ordered Sn₀.₂Si₀.₈C (I-4m2) by HSE06 hybrid DFT → calculated Eg (direct) 2.101 eV
CsSrF₃ (cesium strontium fluoride) (Pm-3m) by DFT-LDA → calculated bandgap energy 6.11 eV
YInN2 (P3m1) by HSE06 hybrid DFT → calculated bandgap energy 2.25 eV
RuCo₃Si₄ (ruthenium cobalt silicide) (R3), +2% biaxial strain in the (0001) plane by GGA-PBE → atomic volume 11.8 Å^3/atom
MoSSe (P-3m1) by optB88-vdW → calculated bandgap energy 0.70 eV; vs expt.: MoSSe (P3m1): optical gap = 1.78 eV (film, 1 layer, 0 K, photoluminescence of the neutral exciton)
ScAsO4 (I-4) by SevenNet-l3i5 (machine-learned potential) → frequency of the lowest Γ-point optical mode (negative values denote imaginary frequencies) 53.58 cm⁻¹
In2YAlN4 (Cm) by PET-MAD-S 1.6 (machine-learned potential) → formation enthalpy -0.81 eV per atom
TmNi4B (P6/mmm) by GGA-PBE → lattice constant a 4.929 Å, lattice parameter c 6.930 Å; vs expt.: a = 4.96, c = 6.917 Å (298 K)